Calculated properties

| formula | symmetry | measured | functional | formation energy per atom [eV/atom] |
|---|---|---|---|---|
| NaCl-type KBr | - | formation enthalpy -393.9 kJ/mol (compiled standard enthalpy) | r2SCAN0 | -2.05 |
| Fe$_{5}$TiSi$_{2}$ | I4$_{1}$/amd, No. 141 | - | PBE | -0.48 |